Simulation summary

DFT (r2SCAN) run on PdAuZn (I4mm, #107), biaxially strained by +2.25% in the (001) plane finished: V/N = 15.2 Å3/atom
DFT-PBEsol run on Ti4S7Te (R3m) finished: V/N = 19.5 Å3/atom
SOGGA run on Ta₂NiAl₃ (P6₃/mmc, #194) finished: V/N = 14.4 Å3/atom
AM05 run on La₂CuGe (Fm-3m, #225) finished: V/N = 24.4 Å3/atom
DFT-PBEsol run on Ti₃RuCu₄ (P4/mmm, #123) finished: V/N = 13.2 Å3/atom
PET-MAD-S 1.6 (machine-learned potential) run on Mg₂ZnO₃ (I4/mmm, #139), under uniaxial strain of -2.4% in the [110] direction finished: V/N = 9.3 Å3/atom
rVV10 run on NiSe₂ (P-3m1, #164) finished: V/N = 19.0 Å3/atom; vs observed: NiSe2 (Pa-3): volume 17.65 Å³/atom (diffraction)
PET-MAD-S 1.6 (machine-learned potential) run on RbPbSbBr4Cl2 (C2) finished: V/N = 39.2 Å3/atom
DFT-PBEsol run on Cs₂MnCl₅Br (I4mm, #107) finished: V/N = 29.5 Å3/atom
DFT (r2SCAN) run on Y₃BiO (Pm-3m, #221) finished: V/N = 22.1 Å3/atom
DFT (r2SCAN) run on C54 TiSi₂, biaxially strained by -1.2% in the (001) plane finished: V/N = 13.7 Å3/atom; vs observed: unstrained TiSi2 (Fddd): volume 14.14 Å³/atom (diffraction)
PET-OMAD-S (machine-learned potential) run on BeTi (Pm-3m) finished: V/N = 12.3 Å3/atom